Calculated properties

Compound & Symmetry & System & Method & Result & lab value \\
\hline
Ca2ScO3 & Immm & - & r²SCAN & E_f -3.14 eV atom⁻¹ & - \\
Cu3Au-type VIr3 & - & - & r²SCAN & unit cell dimension a 3.809 Å; density ρ 18.85 g/cm3; average nearest-neighbour interatomic distance 2.694 Å; shortest nearest-neighbor distance 2.694 Å & a = 3.812 Å (L1_2) \\
Mg3PdZn & - & (110) surface slab, about 9 Å thick (on the ordered crystal's own axes), with Cd for the outermost Mg & r²SCAN & work function 3.92 eV & - \\
CaY3Zr2N6 & C2/m & - & r²SCAN & unit cell dimension a 14.67 Å; b lattice parameter 3.371 Å; c lattice constant 6.782 Å & - \\
Fe5PtPd4 & P4/mmm & - & PBEsol & unit cell dimension a 2.672 Å; c lattice constant 18.56 Å & - \\
Sr4O3F2 & C2/m & (0 1 0) slab, 5.4 Å film & PBEsol & surface formation energy 1.05 J/m^2 & - \\
ZnTiO3 & Cmc21 & (010) surface, 6.8 Å film & PBEsol & E_vac − E_CBM 4.20 eV & - \\
Pb5CdS6 & C2/m & - & PBEsol & E_f -0.55 eV atom⁻¹ & - \\
LuTaO4 (lutetium orthotantalate) & C2/m & (0 0 1) slab, 13.4 Å film & HSEsol+SOC & E_vac − E_CBM 3.53 eV & - \\
Zr2Cu2Zn & P4/mbm & Li incorporated on the Zn sublattice, 1 in 6 & PBEsol & substitution energy E_sub 1.03 eV & - \\
RbVN2 & Fd-3m & neutral N-site vacancy, 32-atom cell, from the pure elements & BEEF-vdW & defect formation energy 2.46 eV & - \\
L12-ordered CoPt3 & - & - & PBEsol & DOS near EF (about ±0.4 eV) 1.331 states/eV per atom; degree of spin polarisation around EF -42.68 %; maximum spin magnetic moment on a single atom 1.944 μ_B & ordered moment 1.64 μB (for Co, polarized neutron diffraction) \\